Simulation summary

According to vdW-DF2, cubic RuPdGaAl (F-43m) has an electronic density of states near the Fermi level (within about 0.4 eV) of 0.471 states/eV per atom.
At the r²SCAN level, a (110)-oriented surface of cubic LaAuSn (F-43m) (9.7 Å slab) shows a surface energy σ of 1.11 J/m2.
At the r²SCAN+rVV10 level, a (100)-oriented surface of tetragonal La4Cu2O (I4/mmm) (7.4 Å slab) shows a surface energy σ of 1.07 J/m2.
According to rVV10, a neutral Zr vacancy (next to 6 Se) in Zr3Se2Te4 (P-3m1) (36-atom cell, from the pure elements) has a defect formation energy of 6.23 eV.
At the HSE level, a (101)-oriented film of Ca3W2N6 (thickness ≈ 8 Å, indices referred to the ordered cell) (remark: doubtful: this k-mesh is coarse for a metal) shows a VBM depth below vacuum of 4.79 eV.
According to WC, a neutral Pd-on-Ca antisite (PdCa) in orthorhombic CaPdO3 (Cmcm) (30 atoms/cell) has a net spin magnetization integrated over the cell of 2 Bohr magnetons and a highest spin moment of any atom of 0.907 Bohr magnetons.
At the DFT-LDA level, Sn on the In site (SnIn) in cubic In3Te4 (P-43m) (1/12 substitution) shows an electronic density of states near the Fermi level (within about 0.4 eV) of 0.417 states/eV per atom.
According to r²SCAN, cubic HfCoNiGa (F-43m) has a net spin moment of 0.49 Bohr magnetons per atom.
According to OFR2, Sc substituting for Y in Y2PTe (P63/mmc) (1 in 16) has an electronic density of states near the Fermi level (within about 0.4 eV) of 0.392 states/eV per atom.
At the HSE level, trigonal Co2NiCu3 (P3m1) shows a net spin moment of 0.75 Bohr magnetons per atom.
At the optB88-vdW level, a neutral Ag vacancy (site 2 of 3) in CaAg6Al6 (C2/m) (26-atom cell) shows an electronic density of states near the Fermi level (within about 0.4 eV) of 0.310 states/eV per atom.
At the r²SCAN level, Br on the Te site (BrTe) in monoclinic PtSeTe (C2/m) (1/12 substitution) (remark: doubtful: it includes the strain energy of another functional's geometry) shows a ΔE_sub of 0.14 eV.
According to SevenNet-0 (machine-learned potential), TiV2C (Cmcm) has a volume of 11.6 A^3/atom.
According to SevenNet-0 (machine-learned potential), MgCr5Se8 (F-43m) has a Voigt–Reuss–Hill shear modulus of 20.38 GPa, an isotropic Young's modulus in the Voigt–Reuss–Hill (VRH) scheme of 55.34 GPa, an elastic stiffness constant C11 of 82.00 GPa, an elastic stiffness constant C12 of 56.13 GPa, an elastic stiffness constant C44 of 27.65 GPa and a highest Gamma-point phonon wavenumber of the calculated cell of 263.6 1/cm.
According to HSE, Ir on the Al site (IrAl) in C11b Cr2Al (1/9 substitution) has a ΔE_sub of 0.34 eV.
At the HSE level, monoclinic Ge2Bi3SbTe8 (Pm) (remark: doubtful: it includes the strain energy of another functional's geometry) shows a formation energy referenced to the R-3m phases of GeBi2Te4 and GeSb2Te4 of 0.203 meV atom⁻¹.
At the DFT-LDA level, the (010) surface of ScIn2N3 (Immm) (7.0 Å film) (remark: doubtful: it includes the strain energy of another functional's geometry) shows a surface energy σ of 1.11 J/m2.
At the r²SCAN+D3(BJ) level, a neutral vacancy on the In sublattice (VIn) (site 1 of 3) in trigonal In3Al3P4As2 (P3m1) (36 atoms/cell) (remark: doubtful) shows a net spin magnetization integrated over the cell of 0.389 Bohr magnetons and a highest spin moment of any atom of 0.117 Bohr magnetons.
According to CAM-B3LYP, a neutral vacancy on the In sublattice (VIn) (site 5 of 7) in monoclinic In7GaP7Sb (Cm) (32 atoms/cell) (remark: doubtful: the moment doesn't fit the electron count, so bands are partly filled on this k-mesh) has a calculated largest energy gap near the Fermi level of 0.599 eV, a calculated HOMO-LUMO gap of 0.000 eV, a net spin magnetization integrated over the cell of 2 Bohr magnetons and a highest spin moment of any atom of 0.414 Bohr magnetons.
According to HSE, P on the O site (PO) in orthorhombic antiperovskite Sr3SiO (1/8 substitution) has a calculated largest energy gap near the Fermi level of 0.916 eV and a calculated HOMO-LUMO gap of 0.000 eV. Experiment gives Sr3SiO (Pnma) an optical gap of 0.84 eV (from a Tauc plot for a direct gap, at room temperature, by diffuse reflectance, on a pressed powder).
At the HSE level, a neutral vacancy on the Y sublattice (VY) (next to 7 Au, 1 Sn and 6 Y) in orthorhombic Y6Au5Sn (Cmmm) (36 atoms/cell) shows an electronic density of states near the Fermi level (within about 0.4 eV) of 0.472 states/eV per atom.
According to HSE, Bi on the Se site (BiSe) in cubic Cu3SbSe4 (P-43m) (1/16 substitution) has a ΔE_sub of 1.62 eV.
At the r²SCAN level, Ca4SeTe3 (Cmmm) shows a calculated largest energy gap near the Fermi level of 1.941 eV and a calculated HOMO-LUMO gap of 1.941 eV.
At the GGA-PBEsol level, MgZn3La4Sn4 (C2/m) (remark: doubtful: it relaxed to a cell whose proportions differ from the given one's by over 8%) shows a calculated E_gap of 0.00 eV.
At the GGA-PBEsol level, Fe substituting for Co in LaCoN3 (C2/m) (25% Fe) shows a net spin magnetization integrated over the cell of 1 Bohr magnetons and a highest spin moment of any atom of 0.774 Bohr magnetons.
According to DFT-LDA, a (11-20) film of CoPt2Ni2Si4 (about 8 Å thick) has an E_vac − E_F of 5.01 eV.
According to HSE, a neutral Cu-on-As antisite (CuAs) in tetragonal CuIn3As2Se2 (P-4m2) (32 atoms/cell) has a calculated HOMO-LUMO gap of 0.000 eV.
At the optPBE-vdW level, a (311)-oriented surface of cubic NiSi2 (Fm-3m) (14.6 Å slab) shows an electronic density of states near the Fermi level (within about 0.2 eV) of 0.209 states/eV per atom.
At the HSE level, Fe on the Mo site (FeMo) in scheelite-type BaMoO4 (I4_1/a) (1/4 substitution) shows a calculated largest energy gap near the Fermi level of 3.659 eV, a calculated HOMO-LUMO gap of 3.659 eV, a net spin magnetization integrated over the cell of 2 Bohr magnetons and a highest spin moment of any atom of 1.497 Bohr magnetons. In the lab, undoped BaMoO4 (scheelite, I41/a) shows an optical gap of 4.5 eV (powder, ball-milled 5 h at 500 rpm, crystallite size 24 nm, UV-Vis absorption).
According to sX-LDA, a sheet of ScTaS4 (P2/m) (3 layers) (remark: doubtful: this k-mesh is coarse for a metal) has a VBM depth below vacuum of 6.64 eV.
According to MS0, a neutral vacancy on the Ti sublattice (VTi) (6-fold site) in rhombohedral Ti2Te3 (R-3) (30 atoms/cell) has an electronic density of states near the Fermi level (within about 0.4 eV) of 0.565 states/eV per atom.
According to r²SCAN, a neutral vacancy on the Si sublattice (VSi) (site 1 of 4) in monoclinic Ti5Nb5Si6 (Cm) (48 atoms/cell) has an avg. 1NN radial relaxation around the defect (+ outward, − inward) of 0.013 Å and a max. displacement of host atoms of 0.230 Å.